Within PET-OMat-S+D3(BJ) (machine-learned potential), CdI2-type SiS2 is found to have an energy relative to the I-42d structure of 31.20 meV/atom.

CuLuSe2 (Pnma) was studied in PBEsol (remark: without LO-TO splitting), where its highest zone-center phonon equals 236 cm-1.

SnPb5Te6 (C2/m) was studied in GFN1-xTB (tight binding) (remark: without LO-TO splitting), where its highest zone-center phonon equals 171 cm-1.

MgGeN2 (I-42d) (-3.6% biaxial strain in the (110) plane) was studied in M06-SX, where its calculated band gap equals 4.68 eV. As measured, MgGeN2 (Pna21) has a band gap of 4.28 eV (film, optical transmittance).

Within PBEsol, NbO (Pm-3m) (under 7.5 GPa) is found to have a density of states within about 0.2 eV of the Fermi level of 0.368 states/eV per atom, a Drude plasma energy (mean over directions) of 5.734 eV and a resistivity times mean free path, ρλ (mean over directions) of 9.801 10⁻¹⁶ Ω m².

MgCd3STe3 (P3m1) was studied in PBEsol, where its volume equals 31.4 Å³/atom.

BiBa2K2Sb (P-4m2) was studied in PBE0, where its volume equals 47.7 Å³/atom.

Within HSE06, In2SbS (P4/mmm) (remark: doubtful) is found to have a mean Fermi velocity of 10.72 10⁵ m/s.